monoclinic Cd4S3Se (space group Cm); HSEsol; calculated direct gap E_g,dir 1.787 eV
monoclinic Ag2CdSe4Sn (space group Pm); HSE06 hybrid DFT; calculated E_gap 0.17 eV
hexagonal BaGa3Rh2 (space group P6/mmm); MVS; electronic density of states near the Fermi level (within about 0.2 eV) 0.709 states/eV per atom
monoclinic Au2CaSSiTe3 (space group Cm); GW (G0W0 from r2SCAN); calculated direct gap E_g,dir 1.359 eV
tetragonal SbSrTi (space group I4/mmm); DFT (PBEsol) (remark: without LO-TO splitting); maximum zone-center phonon frequency (no LO-TO splitting) 226 cm⁻¹
triclinic HgSc2SeTe3 (space group P1); DFT (PBEsol); mean atomic volume 33.2 Å^3/atom
tetragonal Al4Hf2La (space group I4/mmm); HISS+SOC; mean atomic volume 21.2 Å^3/atom
tetragonal CaSe6Sr (space group P-4); DFT (PBEsol) (remark: doubtful); ε(0) 26.0
Ta3V2 (space group Fmmm); N12; electronic density of states near the Fermi level (within about 0.4 eV) 1.534 states/eV per atom
monoclinic I6Sr2Zn (space group C2/m); PET-OMat-S (machine-learned potential) (remark: doubtful: it includes the strain energy of another functional's geometry); formation energy per atom -1.38 eV/atom
tetragonal Al6NiPt4Rh (space group I4/mmm); DFT (PBEsol); mean atomic volume 13.8 Å^3/atom
trigonal Ag2CsNaTe2 (space group P-3m1); DFT-LDA; mean atomic volume 28.3 Å^3/atom
tetragonal GdO4V (space group P4/nbm); HISS; largest on-site spin moment 6.955 μ_B
orthorhombic Al2InNP2 (space group Imm2); r2SCAN meta-GGA; formation energy per atom -0.68 eV/atom
orthorhombic Ag3Cu2 (space group Immm); r2SCAN meta-GGA (remark: without LO-TO splitting); maximum zone-center phonon frequency (no LO-TO splitting) 189 cm⁻¹
L12 Fe3Ge, -1.6% biaxial strain parallel to (001); HSE06 hybrid DFT; electronic density of states near the Fermi level (within about 0.2 eV) 0.341 states/eV per atom; spin polarisation of the electronic states near the Fermi level -29.30 %; largest on-site spin moment 3.030 μ_B; ΔE vs. the undeformed cell 1.093 meV per atom; mean in-plane stress σ_∥ (positive = tensile) -1.098 GPa [lab value: unstrained Fe3Ge (Pm-3m): ordered moment 2.2 μB (for Fe, by magnetisation measurements)]
monoclinic Nb2O6Pb (space group C2/m), +3% (001) biaxial strain, out-of-plane dimension fixed; HSE06 hybrid DFT; calculated E_gap 4.04 eV
monoclinic BrIPb (space group P2_1/m); r2SCAN+rVV10; mean atomic volume 39.5 Å^3/atom
rhombohedral BaPdZn2 (space group R-3m), +3.6% (0001) biaxial strain, out-of-plane dimension fixed; optB88-vdW; frequency of the lowest Γ-point optical mode (negative values denote imaginary frequencies) 50.23 cm⁻¹
rock-salt FK, -1.6% biaxial strain parallel to (111); SCAN; mean atomic volume 18.3 Å^3/atom [lab value: unstrained FK (Fm-3m): volume 19.11 Å³/atom (diffraction)]
tetragonal Ru4Ti3W (space group P4/mmm); r2SCAN meta-GGA; formation energy per atom -0.57 eV/atom
tetragonal Ir2VZn (space group P4/mmm); SCAN+rVV10; electronic density of states near the Fermi level (within about 0.2 eV) 0.691 states/eV per atom; average electron speed at the Fermi level 5.305 10⁵ m/s
Cu3Au-type GeMn3, -2% biaxial strain parallel to (001); HSEsol; calculated E_gap 0.00 eV [lab value: unstrained GeMn3 (phase not stated): band gap 0 eV (a metal, no gap)]
cubic BaMgMoO6Sr (space group F-43m); r2SCAN+D3(BJ); ε(0) 26.0
tetragonal CuNiPtW (space group I-4m2); DFT (PBEsol); formation energy per atom -0.03 eV/atom
cubic BiDy4Pt4Sb3 (space group P-43m); DFT (PBEsol); spin polarisation of the electronic states near the Fermi level -90.07 %; largest on-site spin moment 4.809 μ_B
Hg6SSeTe4 (space group P3m1); r2SCAN meta-GGA (remark: without LO-TO splitting); maximum zone-center phonon frequency (no LO-TO splitting) 240 cm⁻¹
In3Al2P4Sb (space group Imm2), -1.6% uniaxial strain along [100]; DFT (PBEsol); mean atomic volume 24.7 Å^3/atom
orthorhombic AgAsO4Zn (space group Cmcm); DFT (PBEsol); bulk modulus K 109 GPa
MoGe (space group P4/nmm); PET-OMAD-S (machine-learned potential); mean atomic volume 14.9 Å^3/atom
hexagonal Ga3Ir2Ti3 (space group P-62m); DFT (PBEsol); mean atomic volume 15.5 Å^3/atom
MgPbPAs (space group I212121); PET-MAD-S 1.6 (machine-learned potential); frequency of the lowest Γ-point optical mode (negative values denote imaginary frequencies) 54.57 cm⁻¹